{"compound": "Li2Fe5S8", "space_group": "P2", "method": "r2SCAN+rVV10", "density [g/cm³]": 3.09, "cohesive energy [eV/atom]": 4.21}
{"compound": "Al2Si2O7", "space_group": "P-1", "method": "r2SCAN", "shear modulus [GPa]": 89, "Young's modulus [GPa]": 224}
{"compound": "CePO", "space_group": "Cmce", "method": "r2SCAN+rVV10", "formation energy [eV per atom]": -2.50}
{"compound": "RbCrCl3", "space_group": "C2/c", "method": "PBE", "density [g/cm³]": 2.85, "energy above competing phases [meV/atom]": 56, "cohesive energy [eV/atom]": 3.26}
{"compound": "Bi2Ge2Te5", "space_group": "P3m1", "expt.": "Bi2Ge2Te5 (P-3m1): formation enthalpy -210 kJ/mol (powder, 298 K, EMF of concentration cells)", "method": "r2SCAN+D4", "formation energy [eV per atom]": -0.15}
{"compound": "ScRh2Sn2", "space_group": "Pmmn", "method": "a learned potential, on a structure that the potential relaxed and DFT didn't", "volume by a learned potential, on a structure that it relaxed and DFT didn't [Å³ per atom]": 18.74, "formation energy by a learned potential, on a structure that it relaxed and DFT didn't [eV per atom]": -0.787, "energy above rivals by a learned potential, on a structure that it relaxed and DFT didn't [meV per atom]": 30}
{"compound": "CsVO3", "space_group": "Pbcm", "method": "r2SCAN+U", "magnetic moment [μB per atom]": 0.00}
{"compound": "B1 YN", "expt.": "density 5.9 g/cm³ (cubic, theoretical density), cohesive energy 1197 kJ/mol, or 6.203 eV per atom (heats of formation)", "method": "r2SCAN", "density [g/cm³]": 5.82, "energy above competing phases [meV/atom]": -334, "cohesive energy [eV/atom]": 6.41}
{"compound": "WPN3", "space_group": "P31m", "method": "r2SCAN", "density [g/cm³]": 8.56, "energy above competing phases [meV/atom]": 17, "cohesive energy [eV/atom]": 5.63, "states at Fermi level [per eV per atom]": 0.21}
{"compound": "K3Fe4Cl12", "space_group": "Pm", "method": "r2SCAN+U+rVV10", "density [g/cm³]": 2.80, "energy above competing phases [meV/atom]": 43, "states at Fermi level [per eV per atom]": 0.23}
{"compound": "EuPt2Al2", "space_group": "P-3m1", "method": "r2SCAN", "largest atomic moment [μB]": 6.75, "magnetisation [T]": 0.00, "size of the spin polarisation at Fermi level [%]": 0.0, "lead of parallel spins over the best other order [meV per magnetic atom]": -5}
{"compound": "SrCrCl4", "space_group": "I4/mcm", "method": "r2SCAN+U", "density [g/cm³]": 3.01, "energy above competing phases [meV/atom]": 20}